Lattice constant a: calculated and measured

CeBr3 (P63/m)
- calculated, DFT-PBEsol: 7.965 Å
- experiment: 7.95 Å (Y(OH)3 type)
- experiment: 7.936 Å (D0_19)
- experiment: 7.96 Å (single crystal)

BaTiO3 (Pm-3m)
- calculated, DFT (LDA): 3.937 Å
- experiment: 3.996 Å (cubic perovskite)
- experiment: 4.006 Å (diffraction)
- experiment: 3.98 Å (E2_1 (perovskite type))

Na2TiGeO5 (P4/nmm)
- calculated, DFT-r2SCAN: 6.643 Å
- calculated, DFT-HSE06: 6.641 Å
- experiment: 6.67 Å (single crystal, X-ray diffraction)
- experiment: 6.658 Å (diffraction)

B2 TiAu (Pm-3m)
- calculated, DFT-PBEsol: 3.222 Å
- calculated, DFT-PBE: 3.272 Å
- calculated, DFT-r2SCAN: 3.259 Å
- experiment: 3.254 Å (diffraction)

MnSn2 (I4/mcm)
- calculated, DFT-PBEsol: 6.505 Å
- calculated, DFT-r2SCAN: 6.751 Å
- calculated, DFT-HSE06: 6.952 Å
- calculated, r²SCAN0: 6.957 Å
- calculated, DFT (LDA): 6.409 Å
- calculated, DFT-PBE: 6.644 Å
- calculated, PBE0: 6.947 Å
- calculated, PBE+D3: 6.546 Å
- experiment: 6.659 Å (C16)
- experiment: 6.65 Å (CuAl2 type (C16))

B2 TiPt
- calculated, DFT-r2SCAN: 3.163 Å
- calculated, DFT-PBEsol: 3.14 Å
- calculated, DFT-PBE: 3.178 Å
- experiment: 3.192 Å (B2)

Na3TeF (Pm-3m)
- calculated, DFT-HSE06: 4.686 Å
- calculated, DFT-r2SCAN: 4.66 Å
- calculated, DFT-PBEsol: 4.674 Å
- experiment: 4.703 Å (powder, X-ray diffraction)

Ba3InS4Cl (I4/mcm)
- calculated, DFT-PBE: 8.445 Å
- calculated, DFT (LDA): 8.142 Å
- calculated, DFT-HSE06: 8.406 Å
- calculated, RPBE: 8.614 Å
- calculated, rev-vdW-DF2: 8.324 Å
- calculated, rVV10: 8.398 Å
- calculated, DFT-PBEsol: 8.254 Å
- calculated, PBE0: 8.401 Å
- experiment: 8.361 Å (296 K, diffraction)